DFT results

α-cristobalite GeO2 (space group P41212)
functional: HSE06
calculated band gap: 5.55 eV
measured: GeO2 (amorphous): optical gap = 5.63 eV

Ga4Se3S (space group P63mc, no. 186)
functional: HSE06+D3(BJ)
calculated band gap: 1.98 eV

Zr3Se (space group Cmcm, no. 63)
functional: HSE06
calculated band gap: 0.00 eV

TiSnTaS6 (space group R3, no. 146), +1.6% biaxial strain in (0001), no Poisson relaxation
functional: r2SCAN
calculated band gap: 0.00 eV

Fe3B (space group I-42m, no. 121), (001) biaxial strain, ε = -1.5%
functional: PBEsol
calculated band gap: 0.00 eV

Fr2PtF5 (space group P4/mmm)
functional: PBEsol
calculated band gap: 0.00 eV

Y2CoNi3Si4 (space group P-4m2), +1.5% biaxial strain in the (100) plane, other dimensions held
functional: PBEsol+DMFT
calculated band gap: 0.00 eV

CBr3F3Ge (space group C2/m)
functional: HSE06+D3
calculated band gap: 4.91 eV

PbSnS2 (space group P21/m, no. 11)
functional: M06-HF
calculated band gap: 5.60 eV
measured: PbSnS2 (Pnma): optical gap = 1.05 eV

MnAl (space group Pm-3m, no. 221), +1% biaxial strain in (110), no Poisson relaxation
functional: r2SCAN-L
calculated band gap: 0.00 eV

LiAs3O8 (space group C2/m, no. 12)
functional: GW (G0W0@HSE06)
calculated band gap: 4.62 eV

Al5As3Se3 (space group Pmm2, no. 25), under 1 GPa
functional: HSE06
calculated band gap: 2.06 eV

VMo3S7Se (space group Cm, no. 8), with the lattice vectors of TaMo3S7Se
functional: r2SCAN+D3(BJ)
calculated band gap: 0.00 eV

KNaTl2Cl8 (space group I-4, no. 82), -1% axial strain in the [100] direction
functional: HSE06
calculated band gap: 3.49 eV

C22F14 (space group C2/m, no. 12), under 8 GPa
functional: HSE06+D3
calculated band gap: 2.90 eV
measured: C22F14 (P21/c): band gap = 2.5 eV (film, 10 nm)

C5H6N2O5 (space group P-1), +1.2% biaxial strain in the (001) plane
functional: r2SCAN+rVV10
calculated band gap: 2.74 eV

Hf3TiSe8, 2D sheet
functional: HISS
calculated band gap: 1.26 eV

NbCo4Ga3 (space group I4/mmm, no. 139)
functional: mBEEF
calculated band gap: 0.00 eV

rhombohedral S (space group R-3, no. 148), +2.25% biaxial strain in (0001), no Poisson relaxation
functional: HSE06+D3
calculated band gap: 3.40 eV
measured: unstrained S (orthorhombic, Fddd): band gap = 2.6 eV

C2F3N (space group P21/c, no. 14), under 1.5 GPa
functional: HSE06+D3(BJ)
calculated band gap: 8.56 eV

Co4Ni (space group Immm, no. 71), +2% biaxial strain in (100), no Poisson relaxation
functional: PBEsol
calculated band gap: 0.00 eV

CdZn2SeTe2 (space group P3m1), +1.5% uniaxial strain along [11-20], other dimensions held
functional: TPSSh
calculated band gap: 0.88 eV

Ir2As3N (space group P21, no. 4)
functional: r2SCAN
calculated band gap: 0.46 eV

BaCaMnO4 (space group I4mm), +1% uniaxial strain along [001]
functional: r2SCANh
calculated band gap: 1.84 eV